Calculations on Al4S4TeSe [Imm2] with r2SCAN+D4 yield an atomic volume of 25 A^3/atom.

Calculations on CuHg [R-3m] with r2SCAN yield an atomic volume of 16 A^3/atom.

With SG4, we obtain for Al7Pt [P2/m] an atomic volume of 15 A^3/atom.

Calculations on YCuAg [Cmcm] with PBEsol yield an atomic volume of 19 A^3/atom.

Calculations on Nb2MoTaTi2C6 [C2] (under biaxial strain of -0.5% in the (001) plane) with r2SCAN+rVV10+SOC yield an atomic volume of 11 A^3/atom.

With LDA, we obtain for GaAlTe3 [Cmc21] an atomic volume of 28 A^3/atom.

With HSE06, we obtain for RbPSSe2 [Immm] an atomic volume of 33 A^3/atom.

Calculations on TaLiO3 [Cmmm] with PBEsol yield an atomic volume of 13 A^3/atom. Experiment gives TaLiO3 (R3c) a volume of 10.56 Å³/atom (diffraction).

Calculations on Ag2GeS3 [Cmc21] with PBEsol yield an atomic volume of 22 A^3/atom. When it is measured, the volume is 22.06 Å³/atom (diffraction).

Calculations on Ga3In2As3Sb2 [R3m] with r2SCAN yield an atomic volume of 28 A^3/atom.

With r2SCAN, we obtain for Hf2ScLu3C4 [C2] an atomic volume of 16 A^3/atom.

With r2SCAN+D3(BJ), we obtain for Ca2SiGeO6 [Fm-3m] an atomic volume of 10 A^3/atom.